DFT results

formula & symmetry & system & method & remark & net magnetization [μB per atom] & measured \\
\hline
Ru$_3$Co & Pmm2, orthorhombic & at the lattice parameters of Ru$_3$Ir & PBEsol & - & 0.2 & - \\
SrCo$_2$Nb$_2$O$_9$ & Cmc2$_1$, orthorhombic & - & r²SCAN & - & 0.0 & - \\
Mg2YVO6 & Cmcm & - & r²SCAN & - & 0.0 & - \\
Fe3GaC & Pm-3m & - & r²SCAN & - & 1.1 & - \\
NdMn$_2$Si$_2$ & I4/mmm, tetragonal & uniaxial [001] strain of +1% & PBEsol & - & 1.3 & unstrained NdMn2Si2 (ThCr2Si2 type, I4/mmm): saturation moment per atom 1.03 μB (powder, 4.2 K, at 20 kOe, Faraday method) \\
Ag$_2$CoSn & Pm, monoclinic & FM ordering & r2SCAN+rVV10 & - & 0.4 & - \\
mawbyite (H$_2$PbFe$_2$As$_2$O$_{10}$) & - & under biaxial strain of -3% in the (100) plane, other dimensions fixed & PBE & - & 0.5 & - \\
Mn$_2$GaAl & Pmmm, orthorhombic & AFM stacking of FM (010) layers & r²SCAN & - & 0.0 & - \\
MnCoB$_2$P$_2$ & Pm, monoclinic & - & PBEsol & - & 0.1 & - \\
FeCo$_2$Ni$_4$Cu & Pmm2, orthorhombic & - & r²SCAN & - & 1.1 & - \\
Lu$_2$Ni$_3$B$_2$C$_4$ & Cmmm, orthorhombic & - & PBE & - & 0.0 & - \\
Fe$_2$Co$_{21}$B$_6$ & Fm-3m, cubic & - & PBE & - & 1.0 & - \\
Ba$_2$Mn$_3$As$_2$O$_2$ & I-4m2, tetragonal & -3% uniaxial deformation along [110], cell otherwise fixed & HSE06 & - & 0.5 & - \\
Na$_4$MgMn$_3$F$_{12}$ & Cmmm, orthorhombic & - & PBE+U & - & 0.2 & - \\
CoCuAl & F-43m, cubic & - & LAK & - & 0.6 & - \\
Mg$_2$Cr$_3$O$_8$ & P6$_3$mc, hexagonal & - & PBE+U & - & 0.5 & - \\
ScMn$_5$Sn$_2$C$_2$ & I4/mmm, tetragonal & - & PBEsol & - & 1.4 & - \\
LiEuBi & Pnma, orthorhombic & - & PBE+U & - & 0.0 & - \\
NaFeO$_2$ & C2/m, monoclinic & - & PBE & - & 0.0 & NaFeO2 (R-3m): saturation moment per atom 1.25 μB (in a saturating field, pulsed-field magnetization to 25 T) \\
MgMn$_2$Cu$_{13}$Sn$_{11}$ & C2, monoclinic & - & PBE & - & 0.2 & - \\
TlCdFeF$_6$ & P-31c, trigonal & - & PBE+U & - & 0.0 & - \\
tetragonal perovskite SrRuO$_3$ & I4/mcm, tetragonal & (001) plane strained biaxially by -1.6% & PBEsol & - & 0.3 & SrRuO3 (Pnma): net moment 0.324 μB/atom (roughly, extrapolated to 0 K, by SQUID magnetometry, on a single crystal) \\
CdMnTi$_2$O$_6$ & R3, rhombohedral & under biaxial strain of +1.5% in the (0001) plane, other dimensions fixed & LDA & - & 0.5 & - \\
EuIr$_4$B$_4$ & P4$_2$/n, tetragonal & - & PBE+U & - & 0.8 & - \\
LuFeTe$_3$ & Pm-3m, cubic & - & AM05 & doubtful & 0.6 & - \\
YGdO3 & P3m1 & - & r²SCAN & - & 1.4 & - \\
bcc Fe & Im-3m, cubic & under biaxial strain of +3% in the (001) plane, other dimensions fixed & PBE & - & 2.3 & unstrained Fe (bcc, Im-3m): saturation moment per atom 2.2 μB (0 K) \\
Ni & - & - & RPBE & - & 0.6 & saturation moment per atom 0.6 μB (bulk) \\
PdPt$_4$Ni$_3$ & P4mm, tetragonal & - & PBE & - & 0.4 & - \\
SrNiBi4 & Pmma & - & PBE & - & 0.0 & - \\
FeCoO$_4$ & - & two-dimensional structure & PBE & - & 0.5 & - \\
Mn3Al & I4/mmm & +2% biaxial strain in the (001) plane, other dimensions held & PBEsol & - & 0.4 & - \\